crystal, symmetry, case, experiment, theory, remark, result
TaNbMo2S8, Pm, -2.4% uniaxial strain along [010], -, GFN1-xTB (tight binding), -, mean atomic volume 16 A^3/atom
TiW6, "Fmmm, orthorhombic", -, -, GGA-PBE, -, computed energy gap 0.0 eV
Y166, "P6/mmm, hexagonal", -1.2% [0001] uniaxial strain, -, SevenNet-l3i5 (machine-learned potential), -, energy difference ΔE with respect to the unstrained lattice 1.691 meV/atom; uniaxial stress σ (positive in tension) -2.575 GPa
Sn6C5Ge, "P31m, trigonal", -, -, r²SCAN, -, directionally averaged hole effective mass (harmonic mean) 0.151 m₀
BaPbZr2O6, Amm2, -1.2% biaxial strain in the (001) plane, -, GGA-PBEsol, -, energy difference ΔE with respect to the unstrained lattice 3.858 meV/atom; mean in-plane stress σ∥ (positive = tensile) -3.419 GPa
SiC, P63/mmc, -, "SiC (51-layer polytype, R3m): volume 10.34 Å³/atom (diffraction)", WC, -, mean atomic volume 9 A^3/atom
NbRuB, "P-62m, hexagonal", -, -, GGA-PBE, doubtful, density of states N(E) averaged over approximately EF ± 0.2 eV 0.653 states/eV per atom
Li2PbGeS4, "P-421m, tetragonal", -, -, r2SCAN+rVV10, doubtful: it includes the strain energy of another functional's geometry, energy relative to the I-42m ordering 302.3 meV/atom
SiGe, P3m1, "-1.5% uniaxial strain along [1-100], other dimensions held", -, GGA-PBE, -, lowest optical phonon frequency at Γ (imaginary shown as negative) 60.94 cm⁻¹
NbMoN2, "P-6m2, hexagonal", pressure: 2.5 GPa, -, MACE-MPA-0 (machine-learned potential), -, lowest optical phonon frequency at Γ (imaginary shown as negative) 177.6 cm⁻¹
Mo4S3Se3Te2, "P3m1, trigonal", -, -, r²SCAN, -, directionally averaged hole effective mass (harmonic mean) 0.954 m₀
Ba2ScTaO6, "Pmm2, orthorhombic", (010)-plane biaxial strain: -2%, "unstrained Ba2ScTaO6 (Fm-3m): band gap 4.66 eV (powder, diffuse reflectance)", RPBE, -, computed smallest valence-to-conduction band gap at the same k-point 1.283 eV
B1 indium nitride, -, "-2.25% equibiaxial strain in (001), other strain components zero", -, GGA-PBE, -, lowest optical phonon frequency at Γ (imaginary shown as negative) 225.7 cm⁻¹
MoCo2, "Fd-3m, cubic", -, -, LDA (VWN), -, density of states N(E) averaged over approximately EF ± 0.2 eV 1.781 states/eV per atom; spin polarisation in the vicinity of the Fermi level -8.93 %; maximum spin magnetic moment on a single atom 0.291 μ_B
WSnS2Te2, "Imm2, orthorhombic", (100)-plane biaxial strain: -0.5%, -, PET-OMat-S (machine-learned potential), -, mean atomic volume 30 A^3/atom
perovskite KTO, -, (001)-plane biaxial strain: -1.6%, "unstrained KTaO3 (Pm-3m): volume 12.69 Å³/atom (298 K, diffraction)", GGA-PBEsol, -, mean atomic volume 12 A^3/atom
indium antimonide, "Cmcm, orthorhombic", -, "InSb (ZnS type, F-43m): band gap 0.17 eV (298 K)", MS2, -, computed energy gap 0.0 eV
yttrium manganite, "R3, rhombohedral", -, "YMnO3 (P63cm): volume 12.41 Å³/atom (293 K, diffraction)", SevenNet-0 (machine-learned potential), not the ground state, mean atomic volume 12 A^3/atom
GeSiO4, "P-421m, tetragonal", (001)-plane biaxial strain: -1.2%, -, revPBE, -, computed energy gap 3.1 eV
RuPd2Ni3Si3, Amm2, -, -, SevenNet-l3i5 (machine-learned potential), -, mean atomic volume 13 A^3/atom
CrFe3O6, "R3, rhombohedral", -, -, GGA-PBE, -, density 5.216 g/cc; mean nearest-neighbour distance 1.942 Å; a-axis lattice constant 5.003 Å; c lattice constant 13.90 Å; mean distance between the chromium site and the 6 closest atoms 1.987 Å
GeSb2SeTe3, -, "isolated sheet, uniaxial Δa/a0 = +2% at fixed transverse dimensions, with a the shortest lattice vector", -, GGA-PBEsol, doubtful, electron affinity χ 5.4 eV
wurtzite zinc sulphide, "P63mc, hexagonal", -, volume 19.81 Å³/atom (diffraction), MACE-MPA-0+D3(BJ) (machine-learned potential), -, mean atomic volume 20 A^3/atom
RuCoSi4, P4/mmm, -, -, r²SCAN, -, mean atomic volume 14 A^3/atom